{"compound": "rock-salt TiN", "space_group": "Fm-3m", "method": "PBEsol", "remark": "without LO-TO splitting", "highest zone-center phonon frequency [cm⁻¹]": 541}
{"compound": "rhombohedral LaSc2RuO6", "space_group": "R3, no. 146", "method": "PBEsol", "remark": "without LO-TO splitting", "highest zone-center phonon frequency [cm⁻¹]": 622}
{"compound": "tetragonal Cd2SeTe", "space_group": "P-4m2, no. 115", "system": "under biaxial strain of -2.4% in the (001) plane", "method": "PBE+D3(BJ)", "remark": "without LO-TO splitting", "highest zone-center phonon frequency [cm⁻¹]": 172}
{"compound": "B2 CoFe", "method": "EAM (force field)", "remark": "without LO-TO splitting", "highest zone-center phonon frequency [cm⁻¹]": 289}
{"compound": "tetragonal Ba2FeTaO6", "space_group": "P4/mmm, no. 123", "method": "MACE-MPA-0 (machine-learned potential)", "remark": "not the ground state; without LO-TO splitting", "highest zone-center phonon frequency [cm⁻¹]": 652}
{"compound": "Al2B3As5", "space_group": "R3m", "method": "MACE-MPA-0 (machine-learned potential)", "remark": "without LO-TO splitting", "highest zone-center phonon frequency [cm⁻¹]": 472}
{"compound": "YHg", "space_group": "Pm-3m", "system": "+2% biaxial strain in the (001) plane, other dimensions held", "method": "PBEsol", "remark": "without LO-TO splitting", "highest zone-center phonon frequency [cm⁻¹]": 90}
{"compound": "tetragonal PbTiO3", "space_group": "P4mm", "method": "PBEsol", "remark": "without LO-TO splitting", "highest zone-center phonon frequency [cm⁻¹]": 653, "measured": "highest zone-centre phonon 626.8 cm⁻¹ (tetragonal perovskite, ceramic, 300 K, unpolarised Raman)"}
{"compound": "trigonal Nb2CN", "space_group": "P-3m1, no. 164", "system": "under biaxial strain of +2% in the (0001) plane", "method": "PBE", "remark": "without LO-TO splitting", "highest zone-center phonon frequency [cm⁻¹]": 688}
{"compound": "zinc-blende AlP", "space_group": "F-43m", "system": "on the lattice of GaP", "method": "LDA", "remark": "without LO-TO splitting", "highest zone-center phonon frequency [cm⁻¹]": 454, "measured": "unstrained AlP (F-43m): zone-centre TO phonon 54.6 meV (300 K)"}
{"compound": "TaMo2CN2", "space_group": "P-6m2", "method": "PBEsol", "remark": "without LO-TO splitting", "highest zone-center phonon frequency [cm⁻¹]": 683}
{"compound": "hexagonal MgZn", "space_group": "P-6m2, no. 187", "system": "under biaxial strain of +0.75% in the (0001) plane", "method": "r2SCAN", "remark": "without LO-TO splitting", "highest zone-center phonon frequency [cm⁻¹]": 261}
{"compound": "WMoO6", "space_group": "Cmm2", "method": "PBEsol", "remark": "without LO-TO splitting", "highest zone-center phonon frequency [cm⁻¹]": 1022}
{"compound": "InGaSeTe", "space_group": "R3m", "system": "+0.5% biaxial strain in the (0001) plane", "method": "PBE+D3(BJ)", "remark": "without LO-TO splitting", "highest zone-center phonon frequency [cm⁻¹]": 244}
{"compound": "rhombohedral MgRuO3", "space_group": "R-3, no. 148", "method": "SevenNet-l3i5 (machine-learned potential)", "remark": "without LO-TO splitting", "highest zone-center phonon frequency [cm⁻¹]": 599}
{"compound": "tetragonal InAlP2", "space_group": "P-4m2, no. 115", "system": "uniaxial [001] strain of -3%, laterally clamped", "method": "PBEsol", "remark": "without LO-TO splitting", "highest zone-center phonon frequency [cm⁻¹]": 434}